Calculations on CaEu2Ag2 (#148) with DFT (r2SCAN) yield a cell volume per atom of 31 Å³ per atom.
Calculations on MgHf3B8 (#191) with DFT (r2SCAN) yield a cell volume per atom of 10 Å³ per atom.
Calculations on Mo8RuZn (#12) with DFT (r2SCAN) yield a cell volume per atom of 15 Å³ per atom.
Calculations on Dy2O3 (P42/nmc) with DFT (r2SCAN) yield a cell volume per atom of 15 Å³ per atom. Experiment gives Dy2O3 (Ia-3) a volume of 15.01 Å³/atom (diffraction).
With PBE0, we obtain for Ba8Sr7Y9Al8O39N (Pm) a cell volume per atom of 14 Å³ per atom.
Calculations on Hf4MoTe4 (#87) with DFT (r2SCAN) yield a cell volume per atom of 24 Å³ per atom.
Calculations on Sr2ZnGe2OSe6 (#113) with r2SCAN+rVV10 yield a cell volume per atom of 26 Å³ per atom.
Calculations on CsAgZrTe2S (#62) with r2SCAN+rVV10 yield a cell volume per atom of 31 Å³ per atom.
Calculations on K3Gd3O5NH (#36) with DFT (r2SCAN) yield a cell volume per atom of 16 Å³ per atom.
With DFT (r2SCAN), we obtain for Bi3Mo4O16 (#9) a cell volume per atom of 14 Å³ per atom.
Calculations on nitronium nitrate (N2O5) (P63/mmc) with r2SCAN+rVV10 yield a cell volume per atom of 11 Å³ per atom. Experimentally, it has a volume of 11.89 Å³/atom (diffraction).
With r2SCAN+rVV10, we obtain for La3InTe2 (#71) a cell volume per atom of 34 Å³ per atom.